DFT results

| Formula | Symmetry | System | Method | Remark | Result | measured |
|---|---|---|---|---|---|---|
| monoclinic RuCo2NiSi8 | C2/m | - | r²SCAN | - | shortest distance from Co to its first shell of neighbours 2.274 Å; longest distance from Co to its first shell of neighbours 2.334 Å | - |
| HgZn3S3Se | P3m1 | - | PET-OMat-S+D3(BJ) (machine-learned potential) | - | volume 21.8 Å³/atom | - |
| orthorhombic ReWMo2O12 | Imm2 | - | LDA | - | density of states within about 0.4 eV of the Fermi level 0.131 states/eV per atom | - |
| monoclinic InGa2Al2As5 | Cm | - | PET-MAD-S 1.6+D3(BJ) (machine-learned potential) | - | volume 23.5 Å³/atom | - |
| monoclinic Ta5NbN6 | Cm | - | GGA-PBEsol | - | formation energy -1.34 eV/atom | - |
| rhombohedral Sn4As3 | R-3m | - | GGA-PBEsol | - | formation energy -0.10 eV/atom | - |
| ZrSi3O8 | C222 | - | rSCAN | - | calculated smallest direct gap 5.124 eV | - |
| GeSiN2O | P21 | -1.5% biaxial strain in the (100) plane | SevenNet-0 (machine-learned potential) | - | energy relative to the unstrained cell 3.811 meV/atom; mean in-plane stress, positive in tension -3.053 GPa | - |
| Mo2Co | Fm-3m | at 3 GPa | SCAN | - | density of states within about 0.2 eV of the Fermi level 1.133 states/eV per atom; mean Fermi velocity 3.532 10⁵ m/s | - |
| trigonal elemental selenium | P3_121 | - | PBE+D3(BJ) | - | calculated smallest direct gap 0.478 eV | smallest direct gap = 1.95 eV (at an unstated temperature) |
| BaSiCS | - | sheet, on the lattice of PbSiCS | r²SCAN | doubtful | electron affinity 4.73 eV | - |
| orthorhombic Sr3CaSe4 | Cmmm | -2.4% biaxial strain in the (001) plane | GGA-PBE | - | volume 29.1 Å³/atom | - |